Computed values

SrCr2Sb2 in P-3m1; PBEsol; density ρ: 5.405 g/cc; average nearest-neighbor distance: 2.813 Å; a: 4.526 Å; cell parameter along the c axis: 7.537 Å; mean bond length between the Cr site and its 7 nearest neighbours: 2.942 Å
Ba3SrSi2S8 in C2; r2SCAN; E_form: -1.85 eV/atom
ullmannite-type IrSbSe in P2_13; r2SCAN; a: 6.229 Å; density ρ: 10.80 g/cc; average nearest-neighbor distance: 2.582 Å; mean separation ⟨d⟩ between antimony and its 4 closest neighbors: 2.615 Å; vs observed: a = 6.184 Å (pyrite type, 298 K, ordered), density 11.04 g/cm³ (pyrite type, 298 K, ordered, X-ray density)
MnS in I-4m2; vdW-DF-cx+U; volume per atom: 22.5 Å³ per atom; vs observed: MnS (F-43m): volume 21.95 Å³/atom (diffraction)
Zn2Hg2SSeTe2 in Fmm2; MS2 (remark: doubtful: it includes the strain energy of another functional's geometry); E_form: -0.31 eV/atom
Nb6VAl in Pm-3; TASK; calculated electronic band gap: 0.00 eV
RbCsO in F-43m; LDA; E_form: -1.19 eV/atom
Rb2NaAgTiSe4 in C222, at 4 GPa; r2SCAN; a: 6.392 Å; unit-cell edge length b: 13.00 Å; cell parameter along the c axis: 5.894 Å; density ρ: 4.513 g/cc; average nearest-neighbor distance: 2.685 Å; d_min(Se–first shell): 2.401 Å
LaYO3 in C2/m; optB88-vdW; calculated electronic band gap: 3.94 eV
3R-AgGaO2, -3% uniaxial strain along [0001]; r2SCAN+D4; volume per atom: 11.7 Å³ per atom; vs observed: unstrained AgGaO2 (Pna21): volume 13.59 Å³/atom (293 K, diffraction)
Mg3Co2Ga in P4/mmm; HSE06 (remark: doubtful: it relaxed to a cell whose proportions differ from the given one's by over 8%); calculated electronic band gap: 0.00 eV
HgBe4Se2Te3 in R3m; HSE06; volume per atom: 22.5 Å³ per atom
Ga4NP3 in R3m; GFN1-xTB (tight binding); wavenumber of the lowest-lying optical phonon at the Brillouin zone centre (negative if imaginary): 56.59 cm-1
inverse Heusler Mn2FeGa in F-43m, -2% biaxial strain in the (001) plane; r2SCAN; D(E) averaged from about 0.2 eV below to about 0.2 eV above E_F: 0.651 states/eV per atom; average Fermi velocity: 2.211 10⁵ m/s; spin polarization around the Fermi energy: 38.11 %; maximum spin magnetic moment on a single atom: 3.298 Bohr magnetons; strain energy per atom: 1.771 meV atom⁻¹; mean in-plane normal stress in the tension-positive convention: -0.983 GPa
Zr4C3N in Cmmm; LDA; volume per atom: 12.3 Å³ per atom
SrPb5Te6 in C2/m, +4.5% biaxial strain in the (010) plane; r2SCAN; strain energy per atom: 31.29 meV atom⁻¹; mean in-plane normal stress in the tension-positive convention: 2.931 GPa
LaRu2In2C in P4/mmm; r2SCAN; D(E) averaged from about 0.2 eV below to about 0.2 eV above E_F: 0.542 states/eV per atom
Zr2Fe2Al in Immm, +1.5% uniaxial strain along [100]; r2SCAN; D(E) averaged from about 0.2 eV below to about 0.2 eV above E_F: 0.638 states/eV per atom; strain energy per atom: 1.429 meV atom⁻¹; uniaxial tensile stress (negative in compression): 2.035 GPa
Ti2Nb4NiRu5 in I4/mmm; r2SCAN; D(E) averaged from about 0.4 eV below to about 0.4 eV above E_F: 0.792 states/eV per atom; maximum phonon frequency at Γ (simulation cell): 299.0 cm-1
SrSi2-type BaSi2, -1% biaxial strain in the (111) plane; HSE06; wavenumber of the lowest-lying optical phonon at the Brillouin zone centre (negative if imaginary): 57.72 cm-1
ordered Ni3Sb0.5As0.5 in Cmmm; r2SCAN; density ρ: 9.574 g/cc; average nearest-neighbor distance: 2.526 Å; a: 5.167 Å; unit-cell edge length b: 7.066 Å; cell parameter along the c axis: 5.214 Å; mean bond length between the As site and its 12 nearest neighbours: 2.546 Å
Zr4AuGe in I422; r2SCAN; ρλ along the c-axis: 12.09 10⁻¹⁶ Ω m²
ZnHf2In3 in P2/m; LDA; D(E) averaged from about 0.4 eV below to about 0.4 eV above E_F: 0.400 states/eV per atom
SnGeSi4 in P3m1, -1.6% uniaxial strain along [0001]; PET-MAD-S 1.6 (machine-learned potential); volume per atom: 22.6 Å³ per atom
InGa2AlSb4 in Amm2; r2SCAN; E_form: -0.23 eV/atom
KSnClI2 in P2_1/m; r2SCAN+rVV10 (remark: without LO-TO splitting); highest-frequency Γ mode without LO–TO splitting: 278 cm-1
HfZr5C3N3 in P3m1; PBEsol; C33: 486.7 GPa; C44: 120.1 GPa; Poisson's ratio (Voigt–Reuss–Hill average): 0.251; polycrystalline longitudinal sound velocity: 7.359 km s⁻¹; S-wave velocity of the polycrystalline material: 4.245 km s⁻¹; elastic Debye temperature θ_D: 609.5 K
MgSnO3 in P21/m; r2SCAN; static ε_r: 7.7; vs observed: MgSnO3 (phase not stated): static permittivity 33 (ceramic, 293 K, at 1 MHz)
Ca2MgTe3 in P-3m1; PET-OMAD-S (machine-learned potential); G_Hill: 27.02 GPa; aggregate Young's modulus Y (VRH): 66.96 GPa; C11: 76.81 GPa; C12: 24.09 GPa; C13: 27.83 GPa; C33: 72.12 GPa
Li3PSe4 in P-43m; PBEsol; incompressibility: 9 GPa
Ba2SrIn in P4mm; HSE06; incompressibility: 13 GPa
Ca2CdSe3 in Immm; PBEsol (remark: without LO-TO splitting); highest-frequency Γ mode without LO–TO splitting: 279 cm-1